DFT results

crystal; symmetry; case; theory; remark; result; experimental value
indium bismuthide (InBi); Pmmn, #59; -1% (001) biaxial strain; RPBE+D3; doubtful: it includes the strain energy of another functional's geometry; energy relative to the unstrained cell 9.582 meV/atom; -
ScIn3N4; Pm-3m, #221; uniaxial strain ε = +2.4% along [111]; PBE; -; "lattice constant a 4.692 Å; density 7.166 g/cm³; mean distance to the nearest neighbour 2.346 Å; shortest distance from In to its first shell of neighbours 2.346 Å; longest distance from In to its first shell of neighbours 2.346 Å; mean transverse strain -0.454 %"; -
PbAl2HfO6; P4/mmm; -; r2SCAN+rVV10; -; elastic Debye temperature 603.9 K; -
WPbSi2O8; Pmmm, #47; -; revPBE; -; calculated band gap 0.00 eV; -
Ba3ZrTi2O9; P4/mmm, #123; +3% biaxial (100) strain at constant perpendicular cell length; HSE03; -; calculated band gap 2.85 eV; -
Na3ScAs2; Cmmm, #65; pressurized to 8 GPa; PBEsol; -; "lattice constant a 8.035 Å; lattice constant b 10.47 Å; lattice constant c 3.408 Å; density 3.054 g/cm³; mean distance to the nearest neighbour 2.604 Å; shortest distance from Na to its first shell of neighbours 2.621 Å"; -
yttrium orthoaluminate (YAlO3); Imma, #74; +1% (001) biaxial strain; PBEsol; -; "lattice constant a 5.249 Å; lattice constant b 7.489 Å; lattice constant c 5.211 Å; density 5.314 g/cm³; mean distance to the nearest neighbour 1.962 Å; shortest distance from Al to its first shell of neighbours 1.889 Å"; YAlO3 (orthorhombic, Pnma): density 5.35 g/cm³ (single crystal, undoped)
Hg4SnGeSe8; C2, #5; uniaxial strain ε = +2.4% along [010]; HSE06@PBE; -; calculated band gap 0.99 eV; -
Li4Ti2SiGeO10; P-4m2, #115; +3.6% (001) biaxial strain; PBE; -; calculated band gap 3.30 eV; -
YbSnWO6; P4mm, #99; pressurized to 9 GPa; LDA; doubtful; density of states within about 0.2 eV of the Fermi level 0.683 states/eV per atom; -
BaPt2Te3; P41212, #92; -; revPBE; -; mean electron effective mass 0.91 m_e; -
AlB2-type titanium diboride; -; -; CHGNet 0.3.0 (machine-learned potential); without LO-TO splitting; highest zone-center phonon frequency 636 cm-1; -
TiO2-II; Pbcn; -1% biaxial strain in the (100) plane; LDA; -; "hole mass (harmonic mean over directions) 2.183 m_e; energy relative to the unstrained cell 2.065 meV/atom; mean in-plane stress, positive in tension -3.060 GPa"; unstrained TiO2 (anatase, I41/amd): hole mass 0.8 m_e (298 K)
LiGaMo2O8; P-1, #2; -; PBEsol; -; volume 12.9 Å³/atom; volume 12.93 Å³/atom (293 K, diffraction)
WSe3; P4/nmm; -; PBE; -; energy relative to the P4/ncc structure 248.8 meV/atom; -
AgMnTlO3; Pnma, #62; -; PBE+U; -; largest spin moment on one atom 3.320 μB; -
Nb2Si3C5; R3m; -; MACE-MPA-0 (machine-learned potential); -; "shear modulus (Hill average) 37.64 GPa; Young's modulus (Hill average) 105.8 GPa; elastic constant C11 296.2 GPa; elastic constant C12 118.7 GPa; elastic constant C13 118.1 GPa; elastic constant C33 385.7 GPa"; -
Ti2ZrN3; I4/mmm; -; PBEsol; -; volume 10.3 Å³/atom; -
InGaPSb; P3m1, #156; +2.4% (0001) biaxial strain; LDA; -; volume 27.3 Å³/atom; -
Ga3Al2InN3P3; P31m; +3% biaxial strain in the (11-20) plane; PBE; -; volume 17.0 Å³/atom; -
Ga2AlP2As; P3m1; -; PBEsol; -; volume 21.0 Å³/atom; -
Zr3S2Se4; C2/m, #12; -; PBE+D3(BJ); -; volume 23.6 Å³/atom; -
Sc2Ge2Se5; P-3m1, #164; -; r2SCAN+rVV10; -; volume 23.4 Å³/atom; -
Sn3GeSi2N8; Pm, #6; +1.5% (100) biaxial strain; r²SCAN; -; calculated smallest direct gap 1.646 eV; -